Computed values

TiGeO4 [I-4m2, #119], (110) biaxial strain, ε = -1.2% | PBEsol+U | calculated band gap 2.68 eV
NbMoN [Pmn21, #31] | PET-OMAD-S (machine-learned potential) | lowest optical phonon at the zone centre (negative if imaginary) 128.5 cm⁻¹
Ca3Ag [P-6m2, #187] | LDA (VWN) (remark: doubtful) | mean Fermi velocity 3.294 10⁵ m/s
L12 Fe3Ge | AM05 | net moment 1.56 μB per atom [lab value: saturation moment per atom = 1.65 μB (cubic)]
BeZnS2 [P-4m2, #115] | r²SCAN | energy of formation -1.07 eV per atom
CuC2N2S2 [P-1] | vdW-DF-C09 (remark: doubtful: the cells may be in different spin or electronic states, so their differences needn't come from the stated change) | largest spin moment on one atom 0.000 μB [lab value: ordered moment = 0.3 μB (for Cu, at 1.4 K, by neutron diffraction, on a powder)]
TaW4 [R-3m, #166], (11-20) biaxial strain, ε = +2% | GGA-PBEsol | lowest optical phonon at the zone centre (negative if imaginary) 155.0 cm⁻¹
Ca2SiO4 [P21/m] | r2SCAN+D3(BJ)-ATM (remark: without LO-TO splitting) | top optical phonon 981 cm⁻¹
K3F2Br [Immm, #71] | r²SCAN | volume 25.2 Å³ per atom
tetragonal silver indium selenide, -3% [110] uniaxial strain | WC (remark: doubtful: the gap is so narrow that the bands may be crossed or inverted) | calculated smallest direct gap 0.039 eV [lab value: unstrained AgInSe2 (chalcopyrite, I-42d): band gap = 1.24 eV]
zircon-type dysprosium vanadate | HSE | net moment 0.83 μB per atom
AlB2-type niobium diboride [P6/mmm, #191], under +2.4% shear between [11-20] and [0001] | GGA-PBEsol (remark: without LO-TO splitting) | top optical phonon 810 cm⁻¹
Cd4SSe3 [Pmn21] | HSE | calculated smallest direct gap 1.679 eV
MoAs (molybdenum monoarsenide) [P-6m2, #187], -1% [0001] uniaxial strain | optB86b-vdW | volume 16.2 Å³ per atom
BaAcGaO4 [I4mm, #107] | HSE | calculated band gap 4.46 eV
GeSiO4 [Cc] | HSE | calculated smallest direct gap 6.534 eV